Calculated properties

Formula & Symmetry & Case & Method & Remark & Theoretical direct band gap [eV] & measured \\
\hline
BiSbSTe₂ & #8 & - & DFT (PBEsol) & - & 0.287 & - \\
rutile HfO₂ & - & +3% uniaxial strain along [110] & HSE03 & - & 5.151 & unstrained HfO2 (phase not stated): smallest direct gap 5.9 eV \\
wurtzite SnC & - & - & r2SCAN meta-GGA & - & 1.165 & - \\
InAl₂As₃ & #21 & -1.6% uniaxial strain along [010] & HSE06@PBE & - & 1.822 & - \\
SrSeO₃ & #11 & - & HSEsol & - & 4.989 & - \\
AuHO₂ & - & nanosheet, +1.5% uniaxial strain along a shortest lattice vector, other dimensions held & PBE0@PBE & - & 4.077 & - \\
BiAs & #160 & - & r2SCAN+D3(BJ) & doubtful: the gap is so narrow that the bands may be crossed or inverted & 0.229 & - \\
GeSi₃O₈ & #10 & -1.6% uniaxial strain along [100] & HSE06@PBE & - & 5.991 & - \\
SnGe₂SiO₈ & #47 & -1.5% biaxial strain in the (001) plane & DFT (PBE) & - & 1.726 & - \\
delafossite YCuO2 & R-3m & - & TASK & - & 3.518 & - \\
InTe & - & sheet & PBE+SOC & - & 1.576 & - \\
BAs & #187 & - & rev-vdW-DF2 & - & 0.693 & BAs (zinc blende, F-43m): smallest direct gap 4.12 eV (300 K, spectroscopic ellipsometry) \\
Ba₃Hf₂SnO₉ & #123 & - & r2SCAN meta-GGA & - & 3.647 & - \\
Ge₃Si & #156 & -1.5% uniaxial strain along [0001] & rSCAN & - & 0.209 & - \\
Li₂NbBiO₆ & #146 & -1.6% uniaxial strain along [1-100] & DFT (PBEsol) & - & 1.613 & - \\
LuNbO₄ & #65 & at 1.5 GPa & DFT (PBEsol) & - & 2.364 & - \\